Formula, Symmetry, System, expt., Method, Remark, Result
germanium disulfide, "Ibam, orthorhombic", using the SiS2 cell parameters, -, r2SCAN+rVV10, -, theoretical direct band gap 2.309 eV
Hf3SnO8, Pmm2, -, -, PBE0@PBE, -, theoretical Eg 4.94 eV
Pb3Zr2HfO9, "Amm2, orthorhombic", -, -, DFT-PBE, -, theoretical density 8.396 g/cm^3; mean nearest-neighbour distance 2.115 Å; lattice constant a 4.159 Å; lattice parameter b 5.907 Å; length of lattice vector c 18.14 Å; mean distance d_avg of the 6 nearest atoms from the Hf site 2.104 Å
TaNb2N3, "Cm, monoclinic", -, -, DFT-r2SCAN, -, atomic volume 10.8 Å3/atom
wurtzite BeO, P63mc, +0.8% biaxial strain in the (10-10) plane, -, MACE-MPA-0 (machine-learned potential), -, E(ε) − E(0) 1.137 meV atom⁻¹; average in-plane stress (tensile positive) 3.183 GPa
fcc cobalt, -, -, "C12 160 GPa (298 K), C44 92 GPa (298 K); Co (cubic close-packed (fcc), nanocrystalline, Fm-3m): ordered moment 1.8 μB (film, 21.6 nm, for Co, 300 K, SQUID magnetometry)", LAK, -, stiffness matrix element C12 154.9 GPa; stiffness matrix element C44 157.0 GPa; highest spin magnetic moment among all atomic sites 1.994 Bohr magnetons
CdB2CSn, "Ima2, orthorhombic", at 9 GPa, -, DFT-PBE, -, atomic volume 14.5 Å3/atom
NbWMo2Se8, Pmm2, -, -, PBE+D3(BJ), -, lattice constant a 3.314 Å; lattice parameter b 12.58 Å; length of lattice vector c 5.744 Å; theoretical density 7.630 g/cm^3; mean nearest-neighbour distance 2.537 Å; min. W–1NN distance 2.533 Å
Ni3Ag2CuSn2, "Pmm2, orthorhombic", -, -, LAK, -, density of states within about 0.2 eV of the Fermi energy 0.489 states/eV per atom
CuPt-ordered GaAlAs2, R3m, -, -, GFN1-xTB (tight binding), -, wavenumber of the lowest-lying optical phonon at the Brillouin zone centre (negative if imaginary) 44.33 cm-1
Sc2TiSiO7, "Cm, monoclinic", (001) in-plane biaxial strain of -1.2%, -, DFT-PBE, -, theoretical Eg 3.99 eV
Li3TaNb2O9, "Cmmm, orthorhombic", -, -, SevenNet-0 (machine-learned potential), -, atomic volume 12.7 Å3/atom
Zn2Al2O5, "P6_3/mmc, hexagonal", -, -, DFT-PBEsol, -, theoretical Eg 2.05 eV
Sr2TiPbO6, "I4/m, tetragonal", -, -, MACE-MPA-0 (machine-learned potential), -, wavenumber of the lowest-lying optical phonon at the Brillouin zone centre (negative if imaginary) -73.42 cm-1
TaMoS3Se, "P3m1, trigonal", -, -, MACE-MPA-0 (machine-learned potential), doubtful: it includes the strain energy of another functional's geometry, heat of formation -0.86 eV atom⁻¹
ordered PdGe0.5Si0.5, "P2_1/m, monoclinic", -, -, PET-OMat-S (machine-learned potential), -, wavenumber of the lowest-lying optical phonon at the Brillouin zone centre (negative if imaginary) 83.81 cm-1
rhombohedral bismuth, "R-3m, rhombohedral", (0001) in-plane biaxial strain of +1.5%, "unstrained Bi (rhombohedral, R-3m): highest zone-centre phonon 90 cm⁻¹ (single crystal, 300 K, Raman scattering)", DFT-PBEsol, without LO-TO splitting, highest-frequency Γ mode without LO–TO splitting 95 cm-1
TaTi3Si4, "Pmmm, orthorhombic", "ε_[100] = -1.5%, uniaxial", -, PET-OMat-S (machine-learned potential), -, E(ε) − E(0) 1.574 meV atom⁻¹; uniaxial stress σ (positive in tension) -2.227 GPa
ordered Cd0.5Zn0.5O, "Pmc2_1, orthorhombic", "ε_[001] = +3%, uniaxial", -, DFT-PBE, -, E(ε) − E(0) 3.960 meV atom⁻¹; uniaxial stress σ (positive in tension) 3.136 GPa
wurtzite GaAs, P63mc, -, -, PBE+D3(BJ), -, relative energy vs. the sphalerite-type polymorph 12.20 meV atom⁻¹
Y3Sc4N7, "C2/m, monoclinic", "C2/m-ordered, unlike-pair fraction 52%", -, PET-OMAD-S (machine-learned potential), -, atomic volume 12.6 Å3/atom
Ti3Mo3Co7, "R3m, rhombohedral", (11-20) in-plane biaxial strain of -0.75%, -, DFT-r2SCAN, -, theoretical Eg 0.00 eV
H4NF phase I, -, (0001) in-plane biaxial strain of +1%, "unstrained H4NF (P63mc): highest zone-centre phonon 2876 cm⁻¹ (powder, Raman spectroscopy)", DFT (LDA), without LO-TO splitting, highest-frequency Γ mode without LO–TO splitting 3047 cm-1
Al3P2As, "Imm2, orthorhombic", "ε_[001] = +1%, uniaxial", -, GFN1-xTB (tight binding), -, atomic volume 21.5 Å3/atom